{"formula": "BCo4Dy", "sg": "P6/mmm", "xc": "DFT-r2SCAN", "bulk resistivity times mean free path along the axis where the product is largest [×10⁻¹⁶ Ω m²]": 17.7, "degree of transport spin polarisation [%]": 42}
{"formula": "MgPdZnGa2", "sg": "P21/m", "xc": "DFT-r2SCAN", "ε′(633 nm)": -6.0, "imaginary permittivity ε″ at 633 nm": 32}
{"formula": "AgPbScF6", "sg": "P-31c", "xc": "r²SCAN shifted to the HSE06 gap with spin–orbit coupling", "ordinary refractive index at 589 nm": 1.64, "refractive index n in the crystallographic c direction at λ = 589 nm": 1.63}
{"formula": "InTe", "sg": "P-6m2", "xc": "r²SCAN+rVV10", "mean atomic volume [A^3/atom]": 35.8, "lab value": "InTe (Fm-3m): volume = 29.22 Å³/atom (diffraction)"}
{"formula": "FeGeIrMn", "sg": "Pmn21", "xc": "DFT-r2SCAN", "shortest Fe–Ge bond length [Å]": 2.56, "shortest Ir–Ge bond length [Å]": 2.56, "shortest Mn–Ir bond length [Å]": 2.58}
{"formula": "Br6MgSn2", "sg": "C2/m", "xc": "r²SCAN+rVV10", "shortest Mg–Br bond length [Å]": 2.61, "shortest Sn–Br bond length [Å]": 2.83}
{"formula": "GeNdRh", "sg": "Pnma", "xc": "DFT-r2SCAN", "stiffness coefficient c44 [GPa]": 65.6, "stiffness coefficient c55 [GPa]": 51.2, "stiffness coefficient c66 [GPa]": 53.5}
{"formula": "Cl6In2LiNp", "sg": "C2/m", "xc": "r²SCAN+U", "Cl 3p electron count per atom (filled states)": 5.5, "VBM-referenced center of mass of the occupied Cl 3p partial DOS [eV]": -3.26}
{"formula": "Ca2YZn3", "sg": "Cmmm", "xc": "DFT-r2SCAN", "shortest Y–Zn bond length [Å]": 3.04, "shortest Ca–Zn bond length [Å]": 3.09}
{"formula": "La3CmO4Cl4", "sg": "Pmm2", "xc": "DFT-r2SCAN", "electron m* (∥ a) [m0]": 0.79, "electron mass parallel to the b-axis [m0]": 0.80, "m_e* along c [m0]": 1.4}
{"formula": "C2Sn3Y7", "sg": "I4/mmm", "xc": "DFT-r2SCAN", "density of states at the Fermi energy [per eV per atom]": 0.37}
{"formula": "AlIr2Zr", "sg": "P4/mmm", "xc": "DFT-r2SCAN", "Al quadrupolar coupling magnitude [MHz]": 1.57, "highest NQR transition frequency for Al [MHz]": 0.470}